Calculated properties

DFT (r2SCAN) predicts that Ga₂AlN₃ (Imm2) (+2% uniaxial strain along [010], other dimensions held) (remark: without LO-TO splitting) has a highest phonon wavenumber at q = 0 (without LO–TO splitting) of 688 1/cm. MACE-MPA-0+D3(BJ) (machine-learned potential) gives RbBH₈O₇ (P1̄) (remark: without LO-TO splitting) a highest phonon wavenumber at q = 0 (without LO–TO splitting) of 3533 1/cm. DFT-PBEsol gives tetragonal LiYO2 (I41/amd) (remark: without LO-TO splitting) a highest phonon wavenumber at q = 0 (without LO–TO splitting) of 505 1/cm. DFT-PBE predicts that Ba₂ScNbO₆ (Fm3̄m) (on the lattice of Ba2YNbO6) (remark: without LO-TO splitting) has a highest phonon wavenumber at q = 0 (without LO–TO splitting) of 686 1/cm. DFT-PBEsol gives VFe₂Hf (Fm3̄m) (remark: without LO-TO splitting) a highest phonon wavenumber at q = 0 (without LO–TO splitting) of 221 1/cm. PET-MAD-S 1.6 (machine-learned potential) predicts that MoPb₂ (P6₂22) (remark: without LO-TO splitting) has a highest phonon wavenumber at q = 0 (without LO–TO splitting) of 156 1/cm. MACE-MPA-0 (machine-learned potential) predicts that a sheet of germanium monosulfide (GeS) (on the lattice of GeSe) (remark: doubtful: it relaxed to a cell whose proportions differ from the given one's by over 8%; without LO-TO splitting) has a highest phonon wavenumber at q = 0 (without LO–TO splitting) of 310 1/cm. DFT-PBEsol gives A-type yttria (+3% shear strain between [11-20] and [0001]) (remark: without LO-TO splitting) a highest phonon wavenumber at q = 0 (without LO–TO splitting) of 511 1/cm. In the lab, unstrained Y2O3 (Ia-3) shows a highest zone-centre phonon of 592 cm⁻¹ (powder, Raman). PET-OMAD-S (machine-learned potential) gives a sheet of SnGeSe₂ (remark: without LO-TO splitting) a highest phonon wavenumber at q = 0 (without LO–TO splitting) of 213 1/cm. PET-OMat-S+D3(BJ) (machine-learned potential) predicts that InGaP₂ (P3m1) (remark: without LO-TO splitting) has a highest phonon wavenumber at q = 0 (without LO–TO splitting) of 366 1/cm. When InGaP2 (alloy, F-43m) is measured, the highest zone-centre phonon is 372 cm⁻¹ (infrared transmission). DFT-PBE predicts that MgZnO2 (P3m1) (remark: without LO-TO splitting) has a highest phonon wavenumber at q = 0 (without LO–TO splitting) of 584 1/cm. MACE-MPA-0 (machine-learned potential) gives delafossite AuAlO₂ (R3̄m) (remark: without LO-TO splitting) a highest phonon wavenumber at q = 0 (without LO–TO splitting) of 601 1/cm. PET-OMAD-S (machine-learned potential) predicts that SnSi7C8 (Pm) (remark: without LO-TO splitting) has a highest phonon wavenumber at q = 0 (without LO–TO splitting) of 901 1/cm. PET-OMat-S (machine-learned potential) predicts that Ti2NbVSi4 (Pmm2) (remark: without LO-TO splitting) has a highest phonon wavenumber at q = 0 (without LO–TO splitting) of 397 1/cm. PET-OMat-S+D3(BJ) (machine-learned potential) predicts that lutetia (Lu₂O₃) (R3m) (remark: without LO-TO splitting) has a highest phonon wavenumber at q = 0 (without LO–TO splitting) of 604 1/cm. Experiment gives Lu2O3 (Ia-3) a highest zone-centre phonon of 612 cm⁻¹ (Raman). vdW-DF2 predicts that RuCuAl (F4̄3m) (-3% biaxial strain in the (111) plane) (remark: without LO-TO splitting) has a highest phonon wavenumber at q = 0 (without LO–TO splitting) of 264 1/cm. DFT (LDA) predicts that ReSSe (P6̄m2) (remark: without LO-TO splitting) has a highest phonon wavenumber at q = 0 (without LO–TO splitting) of 353 1/cm. EAM (force field) predicts that Co3Fe (C2/m) (remark: without LO-TO splitting) has a highest phonon wavenumber at q = 0 (without LO–TO splitting) of 307 1/cm. DFT-PBEsol predicts that a sheet of nickel(II) bromide (NiBr₂) (remark: without LO-TO splitting) has a highest phonon wavenumber at q = 0 (without LO–TO splitting) of 215 1/cm. PET-OMAD-S+D3(BJ) (machine-learned potential) gives cubic indium nitride (-4.5% biaxial strain in the (001) plane) (remark: without LO-TO splitting) a highest phonon wavenumber at q = 0 (without LO–TO splitting) of 527 1/cm. When InN (F-43m) is measured, the highest zone-centre phonon is 457 cm⁻¹ (film, Raman scattering). PET-OMAD-S (machine-learned potential) gives barium ditelluride (BaTe₂) (I4/mcm) (+1% biaxial strain in the (001) plane) (remark: without LO-TO splitting) a highest phonon wavenumber at q = 0 (without LO–TO splitting) of 172 1/cm. revPBE+D3(BJ) predicts that Ga3PAsSb (Imm2) (remark: without LO-TO splitting) has a highest phonon wavenumber at q = 0 (without LO–TO splitting) of 344 1/cm. MACE-MPA-0 (machine-learned potential) predicts that MgSn₂ZnO₄ (Pm) (remark: without LO-TO splitting) has a highest phonon wavenumber at q = 0 (without LO–TO splitting) of 545 1/cm. DFT-PBEsol gives cuprite (copper(I) oxide) (+3% uniaxial strain along [111]) (remark: without LO-TO splitting) a highest phonon wavenumber at q = 0 (without LO–TO splitting) of 661 1/cm. In experiments on unstrained Cu2O (cuprite, Pn-3m), the highest zone-centre phonon is 605 cm⁻¹ (single crystal, infrared reflectance with Kramers-Kronig transformation).